| crystal | space group | system | method | remark | result | lab value |
|---|---|---|---|---|---|---|
| S1 Sc3 Se3 | #8 | - | DFT-r2SCAN | - | shear modulus 44 GPa; Young's modulus 107 GPa | - |
| Nb3N2 | Immm | temperature: 100 | DFT-HSE06 | - | share of the heat-carrying phonons' scattering that is by four-phonon collisions at 100 K by the Boltzmann equation in HSE06 7.5 %; free path beyond which half of the heat is carried at 100 K by the Boltzmann equation in HSE06 254.8 nm | - |
| Mo9 Se11 | #63 | - | DFT-r2SCAN | - | volume 22.3 Å³/atom | Mo9 Se11 (P63/m): volume 23.29 Å³/atom (293 K, diffraction) |
| RuAsTe | P21/c | - | r2SCAN+rVV10 | - | density 8.52 g/cm³; energy above competing phases -51 meV/atom; cohesive energy 4.58 eV/atom | density 8.58 g/cm³ (arsenopyrite type, 298 K, X-ray density) |
| Ga1 O6 Ta1 Ti1 | #102 | - | DFT-r2SCAN | - | density 6.80 g/cm³; energy above competing phases 23 meV/atom; cohesive energy 6.46 eV/atom | - |
| B1 Mg1 Na1 O3 | #15 | - | strained cells' levels (r2SCAN, without spin-orbit coupling) | - | holes' deformation potential 1.3 eV | - |
| Be1 Bi1 Y1 | #63 | - | r2SCAN+rVV10 | - | magnetic moment 0.00 μB/atom | - |
| SrLu<sub>2</sub>O<sub>4</sub> (strontium lutetium oxide) | #63 | - | DFT-r2SCAN | - | lattice thermal conductivity in its best direction at 300 K by the Boltzmann equation in r2SCAN 12.42 W/(m K) | - |
| SrZnO<sub>2</sub> (strontium zinc oxide) | #62 | - | DFT-r2SCAN | - | density 5.58 g/cm³; energy above competing phases -13 meV/atom; cohesive energy 4.54 eV/atom | - |
| Pr1 S3 Sm1 | #148 | - | r2SCAN+rVV10 | - | density 4.65 g/cm³; energy above competing phases 102 meV/atom | - |
| Nb8 Ru1 | #139 | - | PBEsol with the coupling to phonons | - | Sommerfeld coefficient γ 30.77 mJ/(mol K²) | - |
| Mg2Pd2Ga | C2/c | (11-1) surface | DFT-r2SCAN | perhaps lowered by a distortion | surface energy 1.14 J/m2 | - |
| FeTaO<sub>4</sub> (iron(III) tantalate) | #13 | - | DFT-r2SCAN | - | bulk modulus 208 GPa | - |
| Ba4In2Te2Se5 | P4/mbm | - | r2SCAN+rVV10 | - | volume 32.3 Å³/atom | - |
| Mo9 Ni1 Si6 | #8 | - | r2SCAN+rVV10 | - | width of the hyperbolic range of photon energy 0.00 eV; chroma C* 3; lightness L* 79; redness a* 2; yellowness b* 2; least plasma energy over polarisations 1.88 eV | - |
| Ga5 Ta6 | #194 | - | DFT-r2SCAN | - | density 12.82 g/cm³; energy above competing phases 80 meV/atom; cohesive energy 5.85 eV/atom; states at Fermi level 0.46 per eV per atom | - |